tetragonal sodium scandium tetrafluoride (NaScF4) [I41/a, tetragonal] was studied in DFT-r2SCAN, where its calculated direct gap E_g^dir equals 6.86 eV.
Within DFT-r2SCAN, tetragonal InNd2Ge2 [P4/mbm, tetragonal] is found to have a theoretical density of 7.36 g cm⁻³, a formation energy ΔE_cp relative to the most competing phases of -26 meV atom⁻¹ and a D(E_F) of 0.41 per eV per atom.
Within DFT-r2SCAN, hexagonal AlV3Zr2 [P63/mmc, hexagonal] is found to have a theoretical density of 5.72 g cm⁻³, a formation energy ΔE_cp relative to the most competing phases of 50 meV atom⁻¹, a cohesive energy of 4.98 eV/atom and a D(E_F) of 0.95 per eV per atom.
Within DFT-HSE06, Cu2(CO3)Br2 [C2] is found to have a volume per atom of 17.8 Å^3/atom.
layered perovskite potassium tetrafluoronickelate(II) was studied in DFT-r2SCAN, where its calculated VBM–CBM gap equals 3.37 eV.
cubic GaZnSc2 [Fm-3m, cubic] (pair: Ga Zn) was studied in PET-MAD, in a cluster expansion on structures that the potential relaxed and DFT didn't, where its order–disorder T_c (MLIP cluster expansion) equals 200 K, its temperature of complete disorder from a cluster expansion fitted to a machine-learned potential equals 220 K, its antisite fraction at 1000 K from an MLIP-based cluster expansion equals 50 % and its chemical ordering energy from a cluster expansion fitted to a machine-learning potential equals 10 meV atom⁻¹.
orthorhombic La2SeS2 [Pnma, orthorhombic] was studied in DFT-HSE06, where its calculated VBM–CBM gap equals 1.49 eV.
Within DFT-r2SCAN, orthorhombic LaCa2F7 [Imm2, orthorhombic] is found to have a volume per atom of 13.2 Å^3/atom.
Within DFT-PBE, Si2ON2 [Pbca] is found to have a heat of formation of -1.59 eV/atom. In experiments on Si2ON2 (Cmc21), the formation enthalpy is -1.84 eV/atom (powder, 298.15 K, Knudsen-cell mass spectrometry).
orthorhombic Pt2Sc7Te2 [Imm2, orthorhombic] was studied in DFT-r2SCAN, where its shear modulus G equals 37 GPa and its modulus of elasticity equals 97 GPa.
PbLaO2Cl [P4/nmm] was studied in r2SCANh, where its total magnetic moment per atom equals 0.00 μB per atom.
CoPt2Be [P4/mmm] was studied in DFT-PBE, where its total magnetic moment per atom equals 0.60 μB per atom.
Within r2SCAN+rVV10, orthorhombic mercury(II) bromide iodide (HgIBr) [Pna21, orthorhombic] is found to have a shear modulus G of 4 GPa and a modulus of elasticity of 12 GPa.
SiO2 [I-42d] was studied in DFT-r2SCAN, where its volume per atom equals 11.1 Å^3/atom. Experimentally, SiO2 (P3121) has a volume of 12.56 Å³/atom (diffraction).
orthorhombic AuRbO2 [Cmcm, orthorhombic] was studied in DD-r2SCANH with spin-orbit coupling, where its difference between the lowest direct and fundamental band gaps (E_dir − E_g) in DD-r2SCANH equals 0.50 eV.
tetragonal Ga2Cr5Si [I4/mcm, tetragonal] was studied in DFT-r2SCAN, where its volume per atom equals 14.0 Å^3/atom.
MgZnSeS [P3m1] was studied in DFT-HSE06, where its calculated direct gap E_g^dir equals 3.09 eV.
cubic GaAsH2 [P213, cubic] was studied in DFT-r2SCAN, where its heat of formation equals -0.06 eV/atom.
orthorhombic MnTiSi [Pnma, orthorhombic] was studied in DFT-r2SCAN, where its total magnetic moment per atom equals 0.00 μB per atom.
Within DFT-HSE06, rhombohedral LuDyS3 [R32, rhombohedral] (remark: 4f levels left out) is found to have a calculated VBM–CBM gap of 3.31 eV.
orthorhombic ZnSiAsP [I212121, orthorhombic] was studied in r2SCANh, where its total magnetic moment per atom equals 0.00 μB per atom.
hexagonal Co3Lu2Si [P63/mmc, hexagonal] was studied in DFT-r2SCAN, where its heat of formation equals -0.43 eV/atom.
Within DFT-PBE, hexagonal Ag6TlSe3 [P63/m, hexagonal] is found to have a volume per atom of 22.6 Å^3/atom.
Within r2SCAN+rVV10, YbCrSb [P4/nmm] is found to have a theoretical density of 8.25 g cm⁻³, a formation energy ΔE_cp relative to the most competing phases of 76 meV atom⁻¹, a cohesive energy of 3.62 eV/atom and a D(E_F) of 0.42 per eV per atom.